Calculated properties

- InGaAlP3 [Cm], -0.75% biaxial strain in the (100) plane: DFT-r2SCAN CBM effective mass 0.36 m₀
- BiSeS [C2/m]: optB88-vdW formation energy per atom -0.38 eV/atom
- ordered InGa0.5Al0.5S3 [R3]: HSE06@PBE theoretical energy gap 1.89 eV
- ordered Mg0.5Zn0.5O [P3m1]: revPBE theoretical lowest direct bandgap 1.882 eV; vs measured: Mg0.5Zn0.5O (alloy, P63mc): band gap = 4.5 eV (film)
- ordered Hf0.5Zr0.5GeO4 [P2], +3.38% shear strain between [010] and [001]: HSE06@PBE theoretical energy gap 4.87 eV
- Cs2NaCuO2 [C2/m]: DFT-PBEsol CBM effective mass 0.85 m₀
- SbI3Cl8 [P-1], +1% uniaxial strain along [100]: PBE+D3(BJ) theoretical lowest direct bandgap 0.958 eV
- Pd2CoNi [P3m1]: MACE-MPA-0 (machine-learned potential) Hill-averaged shear modulus GH 60.70 GPa, aggregate Young's modulus Y (VRH) 162.2 GPa, C11 262.9 GPa, C12 143.9 GPa, C13 101.0 GPa, C33 269.2 GPa
- Sr2NbTiO6 [P4/mmm], at 8 GPa: DFT-r2SCAN DOS within ~0.2 eV of EF 0.184 states/eV per atom
- HgZn3S4 [P3m1], +1.5% biaxial strain in the (0001) plane: DFT-PBE (remark: doubtful) static dielectric constant ε0 12.4
- Y3InN4 [R-3m], -2.4% biaxial strain in the (0001) plane: DFT-PBE ε⊥ (normal to the (0001) plane) 1.275 %
- In3AlN3P [Pm]: vdW-DF2 (remark: doubtful: it includes the strain energy of another functional's geometry) formation energy per atom -0.15 eV/atom
- ordered Ba0.5Sr0.5PbO3 [P4/mmm]: DFT-r2SCAN formation energy per atom -1.86 eV/atom
- LuAlO3 [C2/m]: MACE-MPA-0+D3(BJ) (machine-learned potential) cell volume per atom 11.2 Å3/atom
- BiTaC2 [P3m1], on the lattice of BiVC2: PBE+D3(BJ) mean nearest-neighbor separation 2.118 Å, average distance from the Ta site to the atoms in its nearest-neighbour shell 2.074 Å
- ordered Sn0.5Ge0.5O2 [Cmmm], +5.4% shear strain between [001] and [010]: DFT-PBEsol lowest optical phonon frequency at Γ (imaginary shown as negative) 115.0 cm^-1
- Fe2CoPd [P4/mmm], +3% shear strain between [100] and [001]: DFT-PBEsol total magnetic moment per atom 1.84 μ_B/atom
- ZrSiC2 [R3m]: WC cell volume per atom 13.1 Å3/atom
- GaSBr [Pmmn]: DFT-r2SCAN orientationally averaged effective hole mass (harmonic average) 0.693 m₀
- Mn3Co3Ga2 [R-3m], +1.2% biaxial strain in the (0001) plane: MACE-MPA-0 (machine-learned potential) strain energy Es 3.499 meV/atom, mean in-plane stress (negative in compression) 3.670 GPa
- In5AgTe3 [P-62m]: DFT-PBEsol cell volume per atom 27.4 Å3/atom
- MoSeTe [P-6m2]: rev-vdW-DF2 cell volume per atom 23.0 Å3/atom
- AlSn [R-3m]: DFT-PBE cell volume per atom 23.1 Å3/atom
- SnSi2C3 [I-4m2], +2.4% biaxial strain in the (001) plane: MACE-MPA-0+D3(BJ) (machine-learned potential) strain energy Es 11.28 meV/atom, mean in-plane stress (negative in compression) 6.202 GPa